DFT results

We ran SevenNet-l3i5+D3(BJ) (machine-learned potential) on MgZnPb₂Br₈ (C2/m) and found that its cell volume per atom is 30.4 A^3/atom.
When PbSbO₂I (P2₁/m) is calculated with PBEsol, the Debye temperature from elastic wave velocities is 139.0 K.
When NbRu₂ (P-6m2) is calculated with PET-OMAD-S (machine-learned potential) (remark: without LO-TO splitting), the highest optical phonon frequency at Γ is 244 cm⁻¹.
We ran PET-OMat-S (machine-learned potential) on Cd3Zn3S2Se4 (P3m1) (-0.8% uniaxial strain along [1-100]) and found that its cell volume per atom is 25.4 A^3/atom.
We ran r2SCAN+D3(BJ) on BaCaMo4O8 (Amm2) and found that its calculated band gap Eg is 0.00 eV.
We ran HSE06 on MgAu₂ZnAl (P3m1) and found that its average DOS within approximately ±0.2 eV of the Fermi level is 0.228 states/eV per atom.
We ran PBEsol on Sc2CoIn (P4/mmm) and found that its formation energy per atom is -0.44 eV/atom.
We ran PBEsol on CaSrSTe (R3m) (remark: without LO-TO splitting) and found that its highest optical phonon frequency at Γ is 218 cm⁻¹.
When Hg₃SSe₂ (Cmc2₁) is calculated with PET-OMat-S+D3(BJ) (machine-learned potential), the bulk elastic modulus is 49 GPa.
When Ta₇Pt (I4/mmm) (-1.5% uniaxial strain along [100], other dimensions held) is calculated with HSE06, the calculated band gap Eg is 0.00 eV.
We ran LDA on InAlGa₂As₄ (Amm2) and found that its cell volume per atom is 23.5 A^3/atom.
We ran MS-B86bl on rock-salt InN and found that its cell volume per atom is 12.8 A^3/atom. In experiments on InN (P63mc), the volume is 15.39 Å³/atom (diffraction).